Computed values

With r2SCAN+rVV10, we obtain for Mo<sub>3</sub>MnCa<sub>3</sub>LiO<sub>16</sub> (P-4) a volume per atom of 12.4 Å³ per atom. With HSE06+D3, we obtain for ordered Na<sub>0.75</sub>Li<sub>0.25</sub>BeSb (P-3m1) a volume per atom of 19.6 Å³ per atom. Calculations on CsSb2O4(PO4) (C2/m) with DFT-r2SCAN yield a volume per atom of 16.3 Å³ per atom. Measurements on it find a volume of 15.97 Å³/atom (diffraction). Calculations on MgBa<sub>2</sub>Te<sub>3</sub> (Pnma) with r2SCAN+rVV10 yield a volume per atom of 37.2 Å³ per atom. Calculations on β-TaLi<sub>3</sub>O<sub>4</sub> (C2/c) with DFT-r2SCAN yield a volume per atom of 9.3 Å³ per atom. Measurements on TaLi3O4 (C2/c) find a volume of 9.39 Å³/atom (diffraction). Calculations on YZrNbO6 (Pban) with DFT-r2SCAN yield a volume per atom of 11.9 Å³ per atom. With DFT-r2SCAN, we obtain for Cu<sub>2</sub>NiHf (Pmmn) a volume per atom of 13.4 Å³ per atom. With r2SCAN+D4, we obtain for Ta5SeS (P4/nmm) a volume per atom of 18.0 Å³ per atom. Calculations on ZnCaLi<sub>4</sub> (Cmmm) with DFT-r2SCAN yield a volume per atom of 21.9 Å³ per atom. With r2SCAN+rVV10, we obtain for Ga<sub>3</sub>Sb<sub>17</sub> (Cm) a volume per atom of 29.9 Å³ per atom. With r2SCAN+rVV10, we obtain for NaMg2AlTe4 (Pc) a volume per atom of 33.7 Å³ per atom. With DFT-PBEsol, we obtain for TaIrCa<sub>2</sub>O<sub>6</sub> (P2<sub>1</sub>/c) a volume per atom of 11.7 Å³ per atom. Calculations on In<sub>4</sub>Ni<sub>14</sub>MgSbN<sub>4</sub> (P2<sub>1</sub>/m) with revTPSS yield a volume per atom of 11.8 Å³ per atom. Calculations on Hf<sub>6</sub>BiCeSi<sub>8</sub>O<sub>32</sub> (I-42m) with DFT-r2SCAN yield a volume per atom of 11.2 Å³ per atom. With r2SCANh, we obtain for Ga<sub>2</sub>Be<sub>6</sub>Cd<sub>27</sub>S<sub>35</sub> (P1) a volume per atom of 22.8 Å³ per atom. With DFT-r2SCAN, we obtain for Zr<sub>2</sub>BaN<sub>3</sub> (P-3m1) a volume per atom of 14.6 Å³ per atom. With DFT-HSE06, we obtain for NiTiTeO6 (P312) a volume per atom of 10.9 Å³ per atom. Calculations on Bi<sub>2</sub>O<sub>3</sub> (R-3) with DFT-r2SCAN yield a volume per atom of 18.6 Å³ per atom. In experiments on Bi2O3 (P-421c), the volume is 16.88 Å³/atom (diffraction). Calculations on GaTeI (P3m1) with r2SCAN+D4 yield a volume per atom of 35.2 Å³ per atom. Calculations on GeSi2 (C2221) with r2SCAN+rVV10 yield a volume per atom of 22.5 Å³ per atom. With DFT-r2SCAN, we obtain for Sc<sub>4</sub>KAs<sub>3</sub>Te<sub>2</sub> (P6<sub>3</sub>/mmc) a volume per atom of 24.7 Å³ per atom. With DFT-r2SCAN, we obtain for CuNbO4 (P2/c) a volume per atom of 10.5 Å³ per atom. Calculations on Sn<sub>7</sub>In<sub>9</sub>OTe<sub>15</sub> (R3m) with r2SCAN+rVV10 yield a volume per atom of 30.1 Å³ per atom. Calculations on Re<sub>8</sub>Ca<sub>7</sub>O<sub>32</sub> (P-4) with DFT-r2SCAN yield a volume per atom of 13.5 Å³ per atom. With DFT-PBEsol, we obtain for NaSiTe2 (P-421c) a volume per atom of 32.6 Å³ per atom. With DFT-r2SCAN, we obtain for ScSrBaO<sub>3</sub>Cl (P-42<sub>1</sub>m) a volume per atom of 18.0 Å³ per atom. With r2SCAN+rVV10, we obtain for Au<sub>3</sub>Tl<sub>4</sub>Te<sub>4</sub> (C2/m) a volume per atom of 30.1 Å³ per atom. With DFT-r2SCAN, we obtain for Ba<sub>2</sub>CaO<sub>6</sub> (C2/c) a volume per atom of 15.2 Å³ per atom. With DFT-HSE06, we obtain for Cu<sub>3</sub>Ag<sub>3</sub>P<sub>2</sub>S<sub>8</sub> (P1) a volume per atom of 19.6 Å³ per atom. With DFT-PBEsol, we obtain for Ba2YNbO6 (Fm-3m) a volume per atom of 14.9 Å³ per atom. When it is measured, the volume is 14.99 Å³/atom (diffraction). With DFT-r2SCAN, we obtain for ordered Mg<sub>0.25</sub>Cd<sub>0.25</sub>Zn<sub>0.5</sub>S (Pmm2) a volume per atom of 21.7 Å³ per atom. Calculations on PbV2O7 (P21) with r2SCAN+U yield a volume per atom of 17.1 Å³ per atom.